{"compound": "δ-WN", "space_group": "P-6m2", "system": "(11-20) surface, 10.0 Å film", "method": "PBEsol", "DOS within ~0.2 eV of E_F [states/eV per atom]": 0.440}
{"compound": "trigonal InGaAlAs3 (indium gallium aluminum arsenide)", "space_group": "P3m1", "method": "PBEsol", "computed band gap [eV]": 0.16}
{"compound": "orthorhombic V-Pt-Ni compound VPtNi", "space_group": "Imm2", "method": "r²SCAN", "DOS within ~0.4 eV of E_F [states/eV per atom]": 0.799}
{"compound": "trigonal ordered MoS1.75Se0.25", "space_group": "P3m1", "system": "neutral vacant molybdenum site (site 3 of 4), 48-atom cell, from the pure elements", "method": "PET-OMat-S+D3(BJ) (machine-learned potential)", "defect formation enthalpy ΔH_f [eV]": 5.51}
{"compound": "monoclinic MoSSe", "space_group": "Pm", "system": "nanosheet, 1 layer", "method": "LDA", "remark": "doubtful", "VBM depth below vacuum [eV]": 6.12}
{"compound": "CdCl2-type CoCl2", "space_group": "R-3m", "system": "nanosheet, 2 layers", "method": "LAK", "net spin moment [Bohr magnetons per atom]": 1.00}
{"compound": "trigonal WMoSe2S2", "space_group": "P3m1", "method": "PBE+D3(BJ)", "bulk modulus B_0 [GPa]": 61}
{"compound": "trigonal ZrTi2C3 (zirconium titanium carbide)", "space_group": "P-3m1", "system": "(10-10) surface, 8.2 Å film", "method": "PBE", "surface energy σ [J/m^2]": 3.82}
{"compound": "Cu", "system": "(110) surface, 3.8 Å film", "method": "PBEsol", "remark": "doubtful", "DOS within ~0.2 eV of E_F [states/eV per atom]": 0.317}
{"compound": "tetragonal FeCu3Co4Mn4Ni4", "space_group": "I4mm", "method": "PBE", "net spin moment [Bohr magnetons per atom]": 1.32}
{"compound": "tetragonal Ti-Nb-W-Al compound TiNbW2Al12", "space_group": "I4/mmm", "method": "PET-OMat-S (machine-learned potential)", "volume [Å3/atom]": 15.5}
{"compound": "FeB-type HfSi", "system": "(100) surface, 3.4 Å film", "method": "LDA", "remark": "doubtful: it includes the strain energy of another functional's geometry", "surface energy σ [J/m^2]": 2.83}
{"compound": "CuPt-type In0.5Al0.5P", "method": "LDA", "computed direct band gap [eV]": 1.429, "expt.": "In0.5Al0.5P (zincblende random alloy, F-43m): smallest direct gap = 2.6 eV (film, low-temperature optical absorption)"}
{"compound": "rhombohedral ZnSnN2 (zinc tin nitride)", "space_group": "R3m", "system": "sulfur dopant on a nitrogen site (next to 3 Sn and 1 Zn), 1 in 14", "method": "PBEsol+D3(BJ)", "remark": "doubtful: it includes the strain energy of another functional's geometry", "substitution energy [eV]": 0.69}
{"compound": "In5GaPSb4As", "space_group": "Cm", "method": "PBE", "formation energy from the elements [eV atom⁻¹]": -0.14}
{"compound": "γ-InSe", "space_group": "R3m", "system": "sheet, 1 layer", "method": "PBE+D3(BJ)", "computed band gap [eV]": 1.62, "expt.": "InSe (gamma, layered, R3m): optical gap = 1.55 eV (few layers, 4 layers, 300 K, photoluminescence)"}
{"compound": "trigonal MgCdZnO3 (magnesium cadmium zinc oxide)", "space_group": "P3m1", "system": "neutral interstitial lithium atom, 24-atom cell, from the pure elements", "method": "PBE", "defect formation enthalpy ΔH_f [eV]": 1.40}
{"compound": "L11 NiCu", "system": "(10-10) surface, 4.3 Å film", "method": "PBEsol", "DOS within ~0.2 eV of E_F [states/eV per atom]": 1.183, "spin polarization near the Fermi level [%]": -61.20, "maximum site-projected spin moment [Bohr magnetons]": 0.563}
{"compound": "tetragonal Mo-Cu-Al compound MoCuAl4", "space_group": "I4/mmm", "method": "WC", "DOS within ~0.4 eV of E_F [states/eV per atom]": 0.176}
{"compound": "MoPt2-type VPt2", "space_group": "Immm", "system": "(001) surface, 16.9 Å film", "method": "LDA", "DOS within ~0.2 eV of E_F [states/eV per atom]": 1.059}
{"compound": "orthorhombic SnGe2SiO8", "space_group": "Pmmn", "method": "LDA", "computed band gap [eV]": 1.82}
{"compound": "cubic LiRh2As (lithium rhodium arsenide)", "space_group": "Fm-3m", "system": "silver dopant on a rhodium site, 1 in 16", "method": "PET-OMat-S (machine-learned potential)", "substitution energy [eV]": 1.77}
{"compound": "hexagonal-diamond Ge", "space_group": "P63/mmc", "system": "(10-11) surface, 10.7 Å film, hydrogen-capped", "method": "r²SCAN", "remark": "doubtful: it includes the strain energy of another functional's geometry", "surface energy γ relative to the bulk crystal and gas-phase H2 [J/m^2]": 0.384}
{"compound": "monoclinic ordered W0.25Mo0.75N", "space_group": "Cm", "system": "vanadium dopant on a tungsten site (site 1 of 2), 1 in 4", "method": "PBEsol", "substitution energy [eV]": -1.61}